Computed values

Task: estimate the HSE result for monoclinic TlRbLi2TeSe [Pm] (+3% biaxial strain in (001), no Poisson relaxation).
Answer: theoretical lowest direct band-gap energy E_dir 2.265 eV

Task: estimate the HSE06+D3(BJ) result for beta-V2O5 [P21/m] (-1% biaxial strain in the (001) plane).
Answer: theoretical lowest direct band-gap energy E_dir 3.152 eV
In the lab, unstrained V2O5 (Pmmn) shows a smallest direct gap of 2.3 eV (powder, diffuse reflectance).

Q: What does HSEsol give for Cs2N3Br [P4/mbm]?
A: The theoretical lowest direct band-gap energy E_dir is 5.136 eV.

Task: estimate the r²SCAN result for an ultrathin sheet of TiSn3Se8 (titanium tin selenide) (in-plane uniaxial ε = +0.75%, ⊥ shortest lattice translation) (remark: doubtful: the gap is so narrow that the bands may be crossed or inverted).
Answer: theoretical lowest direct band-gap energy E_dir 0.773 eV

Task: estimate the HISS result for TlSe-type In0.5Ga0.5Se (+2.4% uniaxial strain parallel to [110]).
Answer: theoretical lowest direct band-gap energy E_dir 0.481 eV, elastic strain energy 1.546 meV/atom and uniaxial normal stress (compression negative) 0.788 GPa

Q: What does HSE give for Ruddlesden–Popper K2SrTa2O7 (-3% uniaxial strain parallel to [110])?
A: The theoretical lowest direct band-gap energy E_dir is 4.128 eV, the directionally averaged hole effective mass (harmonic mean) is 1.966 m_e, the elastic strain energy is 9.102 meV/atom and the uniaxial normal stress (compression negative) is -6.745 GPa.

Task: estimate the HSE06@PBE result for monoclinic ordered AlP0.125As0.375Sb0.5 [C2].
Answer: theoretical lowest direct band-gap energy E_dir 1.811 eV

Task: estimate the PBE0@PBE result for an ultrathin sheet of ordered W0.5Mo0.5O3 (strained +2% along both in-plane axes).
Answer: theoretical lowest direct band-gap energy E_dir 4.937 eV

Q: What does HSE give for BeO [P42/mnm] (-1% uniaxial strain along [100])?
A: The theoretical lowest direct band-gap energy E_dir is 9.262 eV, the directionally averaged hole effective mass (harmonic mean) is 1.132 m_e, the elastic strain energy is 0.700 meV/atom and the uniaxial normal stress (compression negative) is -2.887 GPa.
When unstrained BeO (wurtzite, P63mc) is measured, the band gap is 10.6 eV.

Task: estimate the LDA result for orthorhombic germyl chloride (GeH3Cl) [Cmc2_1].
Answer: theoretical lowest direct band-gap energy E_dir 4.537 eV

Q: What does HSE give for FeGaO4 [I41md] (-1.6% biaxial strain in the (001) plane)?
A: The theoretical lowest direct band-gap energy E_dir is 1.316 eV and the max. atomic spin moment ms is 2.612 Bohr magnetons.

Q: What does TASK give for cubic sodium selenoantimonate [I-43m] (pressurized to 4.5 GPa)?
A: The theoretical lowest direct band-gap energy E_dir is 1.429 eV.